First-principles data

Within HSE06 hybrid DFT, NaZn2AlSe4 (P1) (remark: doubtful: it includes the strain energy of another functional's geometry) is found to have an energy per atom referenced to the I-42m atomic arrangement of 27.89 meV atom⁻¹.
wurtzite ZnO (-2.4% (10-10) biaxial strain) was studied in DFT (PBEsol), where its harmonic mean of the directional hole effective masses equals 0.422 m_0, its strain energy Es equals 8.512 meV atom⁻¹ and its mean in-plane stress σ∥ (positive = tensile) equals -4.192 GPa. In the lab, unstrained ZnO (wurtzite, P63mc) shows a hole mass of 0.59 m_e (single value).
Within r2SCAN meta-GGA, Pb3Zn2STe4 (R3m) (external pressure of 3 GPa) is found to have a relative change in volume ΔV/V0 of -12.48 %.
Na2LaReN4 (I-4) was studied in RPA@r2SCAN, where its formation energy equals -0.55 eV per atom.
Within DFT (PBEsol), Ag5PO4Te (P4/nmm) is found to have an average volume per atom of 15.8 Å³/atom.
Within r2SCAN meta-GGA, TiNbNi2Zn2 (P-3m1) is found to have a calculated energy band gap of 0.00 eV.
Within r2SCAN meta-GGA, Cu2RhAl3 (P4/mmm) is found to have an average volume per atom of 13.0 Å³/atom.
Ni4CuAgIn6 (P2/m) (+0.8% uniaxial strain along [100]) was studied in DFT (PBEsol), where its average volume per atom equals 17.9 Å³/atom.
Within r2SCAN meta-GGA, KH3Cu2S2O10 (C2/m) is found to have an average volume per atom of 10.5 Å³/atom.
Zr6RuSe (P-1) was studied in MACE-MPA-0 (machine-learned potential), where its formation energy equals -0.30 eV per atom.
Within WC, Li2MgNi3H9 (P-3m1) (+3% (0001) biaxial strain) is found to have a density of states within about 0.4 eV of the Fermi energy of 0.141 states/eV per atom.
ZnPd2In (P4/mmm) was studied in HSE06 hybrid DFT, where its average volume per atom equals 15.9 Å³/atom.
Within PET-MAD-S 1.6 (machine-learned potential), RuRh2In3 (P4/mmm) is found to have an average volume per atom of 16.5 Å³/atom.
CuV2Se4 (C2/m) was studied in r2SCAN meta-GGA, where its average V-site bond length (6 nearest neighbors) equals 2.524 angstrom.
SiGe (P3m1) was studied in DFT (PBEsol), where its average volume per atom equals 21.2 Å³/atom.
W2RuCo5 (Amm2) was studied in r2SCAN meta-GGA, where its density of states within about 0.2 eV of the Fermi energy equals 0.847 states/eV per atom.
Within MACE-MPA-0 (machine-learned potential), Cu4ZnCdSi2S4Se4 (P1) (+1% uniaxial strain along [010], other dimensions held) is found to have a strain energy Es of 0.637 meV atom⁻¹ and a tension-positive uniaxial stress of 0.979 GPa.
Within r2SCAN+rVV10, Ge4SSe3 (Pm) is found to have an a-axis lattice constant of 4.519 angstrom, a unit-cell parameter b of 3.756 angstrom, a c of 10.87 angstrom, a theoretical density of 5.037 g/cm3, a mean nearest-neighbour distance of 2.505 angstrom and a β (conventional cell) of 90.29 °.
Ga3AlN4 (P3m1) (+1.6% uniaxial strain along [0001], other dimensions held) was studied in DFT (PBEsol), where its calculated minimum direct band gap equals 2.100 eV. Measurements on Ga3AlN4 (alloy, P63mc) find a band gap of 3.95 eV (film, 106 nm, 300 K, spectroscopic ellipsometry).
Within DFT (PBEsol), Sc5HfLi4 (P4/mmm) is found to have a formation energy of 0.19 eV per atom.
Within LDA+U, double perovskite Ba2NiWO6 is found to have an average volume per atom of 12.6 Å³/atom. Experiment gives it a volume of 13.12 Å³/atom (diffraction).
Within PBE0, Pb2ZrTiO6 (Pmm2) (-1.5% biaxial strain in the (001) plane) is found to have a calculated energy band gap of 4.12 eV.
Within HSE06 hybrid DFT, Li4Ga2Al2Se3S5 (P1) is found to have a calculated minimum direct band gap of 4.152 eV.
Within SOGGA, Ti3Cu4 (I4/mmm) (+1.5% [110] uniaxial strain) is found to have a net magnetic moment μ of 0.05 μB/atom.
Within BEEF-vdW, Hf4Ni3 (P6/mmm) is found to have a density of states within about 0.2 eV of the Fermi energy of 0.815 states/eV per atom.
PbCdS2 (P3m1) was studied in DFT (PBEsol) (remark: doubtful), where its harmonic mean of the directional hole effective masses equals 0.729 m_0.
Within HSE06+D3, C3H9ClSi (P21/m) is found to have an a-axis lattice constant of 6.270 angstrom, a unit-cell parameter b of 7.626 angstrom, a c of 6.554 angstrom, a theoretical density of 1.152 g/cm3, a mean nearest-neighbour distance of 1.218 angstrom and a β (conventional cell) of 91.43 °. Experiment gives it a = 6.292, b = 7.735, c = 6.745 Å (single crystal, 157 K, single-crystal X-ray diffraction, on the paper's own axes).
Within v2-sregTM, hexagonal TaSi2 (-1.5% (0001) biaxial strain) is found to have a density of states within about 0.2 eV of the Fermi energy of 0.374 states/eV per atom.
Cu2SO3 (P21/c) (-1.6% (010) biaxial strain) was studied in r2SCAN meta-GGA (remark: doubtful), where its harmonic mean of the directional hole effective masses equals 5.242 m_0.
Within PET-MAD-S 1.6+D3(BJ) (machine-learned potential), Ba3As2S8 (P-3m1) is found to have a lowest Γ-point phonon frequency excluding acoustic modes (imaginary reported as negative) of -55.70 cm⁻¹.
Sr3Ru2Se7 (I4/mmm) was studied in r2SCAN meta-GGA, where its average volume per atom equals 24.7 Å³/atom.
Ge4SnS3Te2 (R3m) was studied in rev-vdW-DF2, where its average volume per atom equals 24.1 Å³/atom.